Calculated properties

formula	space group	system	method	remark	result	measured
CaCu2O4Sr	I4/mmm	under biaxial strain of +0.5% in the (001) plane	PW91	-	mean density of states in a window of roughly ±0.2 eV centred on E_F 0.194 states/eV per atom; elastic strain energy 0.647 meV per atom; mean in-plane normal stress in the tension-positive convention 1.836 GPa	-
ruthenium monosilicide	P4/nmm	-	PBEsol	-	mean density of states in a window of roughly ±0.2 eV centred on E_F 0.501 states/eV per atom; average v_F 3.784 10⁵ m/s	-
rock-salt hafnium(III) nitride	Fm-3m	-	PBE+SOC	-	mean density of states in a window of roughly ±0.2 eV centred on E_F 0.305 states/eV per atom; average v_F 10.66 10⁵ m/s	-
MoTa	Pm-3m	-	PBEsol	-	mean density of states in a window of roughly ±0.2 eV centred on E_F 0.590 states/eV per atom	-
Ag2BiO6P	R3	uniaxially strained by -2.4% along [0001]	LDA	doubtful	mean density of states in a window of roughly ±0.2 eV centred on E_F 0.234 states/eV per atom	-
Ba2TiTaO6	P4/mmm	-	rev-vdW-DF2	-	mean density of states in a window of roughly ±0.2 eV centred on E_F 0.235 states/eV per atom	-
NbMnSi	P-62m	-1.5% biaxial strain in the (0001) plane	PBEsol	-	mean density of states in a window of roughly ±0.2 eV centred on E_F 0.697 states/eV per atom; spin polarisation in the vicinity of the Fermi level 21.86 %; maximum site-projected spin moment 0.773 μB; elastic strain energy 4.817 meV per atom; mean in-plane normal stress in the tension-positive convention -3.822 GPa	-
BiNbO6Sr2	P4/mmm	-	WC	-	mean density of states in a window of roughly ±0.2 eV centred on E_F 0.122 states/eV per atom	-
γ′-AlCo3	-	-	r²SCAN	-	mean density of states in a window of roughly ±0.2 eV centred on E_F 0.552 states/eV per atom; average v_F 3.158 10⁵ m/s; spin polarisation in the vicinity of the Fermi level -38.61 %; maximum site-projected spin moment 1.574 μB	-
AgAlCu	R3m	-	r²SCAN	-	mean density of states in a window of roughly ±0.2 eV centred on E_F 0.293 states/eV per atom; average v_F 9.390 10⁵ m/s	-
SnGe3	P-4m2	-	PBEsol	-	mean density of states in a window of roughly ±0.2 eV centred on E_F 0.056 states/eV per atom; isotropic shear modulus μ (Hill approximation) 36.00 GPa; modulus of elasticity (Hill average) 89.59 GPa; elastic modulus C11 109.5 GPa; elastic modulus C12 24.40 GPa; elastic modulus C13 40.91 GPa	-
Co4MoTi	F-43m	uniaxially strained by +1.5% along [111]	optB88-vdW	-	mean density of states in a window of roughly ±0.2 eV centred on E_F 1.766 states/eV per atom	-
C15 HfZn2	Fd-3m	-	PBEsol	-	mean density of states in a window of roughly ±0.2 eV centred on E_F 1.124 states/eV per atom	-
ZrTaC2	R-3m	+2% uniaxial strain along [0001]	PBEsol	-	mean density of states in a window of roughly ±0.2 eV centred on E_F 0.288 states/eV per atom; average v_F 7.220 10⁵ m/s; elastic strain energy 6.206 meV per atom; uniaxial stress (+ tensile, − compressive) 8.643 GPa	-
GeNi3PtSi3	Pm	uniaxially strained by +1.2% along [010]	PBEsol	-	mean density of states in a window of roughly ±0.2 eV centred on E_F 0.300 states/eV per atom; elastic strain energy 0.696 meV per atom; uniaxial stress (+ tensile, − compressive) 1.558 GPa	-
MnO6Sr2W	Fm-3m	keeping the Sr2CuWO6 lattice	LDA	doubtful: the cell isn't fully relaxed	mean density of states in a window of roughly ±0.2 eV centred on E_F 0.335 states/eV per atom; spin polarisation in the vicinity of the Fermi level -77.65 %; maximum site-projected spin moment 1.282 μB	unstrained MnO6Sr2W (P21/c): ordered moment = 4.54 μB (for Mn, 2.4 K, neutron powder diffraction)
B27 iron monoboride	-	-	PBEsol	-	mean density of states in a window of roughly ±0.2 eV centred on E_F 0.793 states/eV per atom; spin polarisation in the vicinity of the Fermi level -75.06 %; maximum site-projected spin moment 1.187 μB	ordered moment = 1.1 μB (for Fe, 4 K, magnetisation)
CdGaOs2Zn4	R-3m	at 8 gigapascals	PBE	-	mean density of states in a window of roughly ±0.2 eV centred on E_F 0.372 states/eV per atom	-
NbO3Sr	P4/mbm	-	PBEsol	-	mean density of states in a window of roughly ±0.2 eV centred on E_F 0.245 states/eV per atom	-
1T-titanium disulphide	-	-	rev-vdW-DF2	-	mean density of states in a window of roughly ±0.2 eV centred on E_F 0.176 states/eV per atom; average v_F 2.933 10⁵ m/s; isotropic shear modulus μ (Hill approximation) 31.06 GPa; modulus of elasticity (Hill average) 74.47 GPa; elastic modulus C11 143.4 GPa; elastic modulus C12 28.71 GPa	-
L12 Mg3In	Pm-3m	-	AM05	-	mean density of states in a window of roughly ±0.2 eV centred on E_F 0.393 states/eV per atom; average v_F 10.53 10⁵ m/s	-
Cu3Pt	P4/mmm	-	LDA	-	mean density of states in a window of roughly ±0.2 eV centred on E_F 0.320 states/eV per atom; average v_F 8.298 10⁵ m/s	-
C3Hf4N	Pm-3m	-	PBEsol	-	mean density of states in a window of roughly ±0.2 eV centred on E_F 0.174 states/eV per atom	-
CuRu2	Fm-3m	keeping the Al2Cu lattice	r²SCAN	-	mean density of states in a window of roughly ±0.2 eV centred on E_F 1.673 states/eV per atom; average v_F 3.299 10⁵ m/s	-